## PtNi₃Ge₄ in P4/mmm, at 5 GPa
DFT-PBEsol results
volume per atom: 12.9 A^3/atom

## magnesium scandium sulfide in Fd3̄m, started as I-42d
DFT-PBEsol results
formation energy: -1.84 eV atom⁻¹

## NbWSe₄, isolated sheet, +1% biaxial strain in its plane
DFT-r2SCAN results
electron work function: 5.52 eV

## SrAl₂ZrO₆ in I4̄2m
DFT-PBEsol results
computed Eg (direct): 2.847 eV

## rock salt magnesium oxide, +2.4% biaxial strain in the (111) plane
DFT (LDA) results
low-frequency dielectric constant: 10.9
experiment: unstrained MgO (Fm-3m): static permittivity = 9.7 (298 K)

## zirconia in C2/m
DFT-PBE results
formation energy: -3.37 eV atom⁻¹
experiment: ZrO2 (P21/c): formation enthalpy = -1101 kJ/mol (at 298.15 K)

## La₂NiZnSb₄ in P4̄m2, at 4 GPa
LAK results
electronic DOS in a window of about ±0.2 eV centered on the Fermi energy: 0.298 states/eV per atom

## hexagonal hafnium diboride
DFT-PBE results
incompressibility: 253 GPa
experiment: bulk modulus = 222 GPa